DFT results

TiRuCoGa in F-43m, at 4 GPa by DFT-r2SCAN => atomic volume 12.7 Å3/atom
PtCuRu₂O₈ in Immm, -1.5% (100) biaxial strain by r²SCAN+SOC => atomic volume 10.2 Å3/atom
Mg₂SrP₂ in I4/mmm by PET-OMat-S (machine-learned potential) => atomic volume 22.8 Å3/atom
Nowotny–Juza ZnLiP by PET-OMAD-S (machine-learned potential) => atomic volume 15.2 Å3/atom; vs lab value: volume = 16.08 Å³/atom (diffraction)
ordered Ti₀.₅Zr₀.₅S₂ in Cm by r²SCAN+D3(BJ) => atomic volume 21.3 Å3/atom
Cd₆MgO₇ in Imm2 by MACE-MPA-0 (machine-learned potential) => atomic volume 16.3 Å3/atom
MgSe in R3m by DFT-HSE06 => atomic volume 26.4 Å3/atom
WZrTaSi₆ in Fmm2 by DFT-r2SCAN => atomic volume 14.8 Å3/atom
MoV₃S₅Se₃ in P3m1 by r²SCAN+D3(BJ) => atomic volume 18.6 Å3/atom
AgPdZr₄ in Cmmm by r²SCAN+SOC => atomic volume 20.7 Å3/atom
Al₂Co₃Fe₃V₄ in I4/mmm by optPBE-vdW => atomic volume 11.9 Å3/atom
GaNiO₃ in P6₃/mmc, -0.5% (112̄0) biaxial strain by HSEsol => atomic volume 9.7 Å3/atom
paramontroseite VO2 in Pnma by BEEF-vdW => atomic volume 11.0 Å3/atom; vs lab value: volume = 11.21 Å³/atom (diffraction)
Ag₂RuW in I4̄m2 by HSE12s => atomic volume 15.3 Å3/atom
PbSiAs₂ in I4̄2d by DFT (LDA) => atomic volume 23.5 Å3/atom
RbNaMgO2 in C2/c, +1.5% biaxial strain in the (001) plane by TM => atomic volume 16.1 Å3/atom
Al₃BN₄ in P4̄3m, +0.5% (110) biaxial strain by r²SCAN+D4 => atomic volume 9.2 Å3/atom
CuHf₂H₂ in I4/mmm by r²SCAN+SOC => atomic volume 11.9 Å3/atom
Sn5Si3 in P-43m by GFN1-xTB (tight binding) => atomic volume 28.9 Å3/atom
La6MnZnN2 in I4/mmm by DFT-HSE06 (remark: doubtful) => atomic volume 25.6 Å3/atom
CaPbCdO2Br2 in Cm by SevenNet-l3i5 (machine-learned potential) => atomic volume 23.1 Å3/atom
Al2SbAs in P4/mmm, -1.2% uniaxial strain along [110] by DFT-HSE06 => atomic volume 20.7 Å3/atom
ZrYAs in I4/mmm by PET-OMat-S (machine-learned potential) => atomic volume 22.3 Å3/atom
Ti₆CN₅ in P3̄m1 by r²SCAN+SOC => atomic volume 9.6 Å3/atom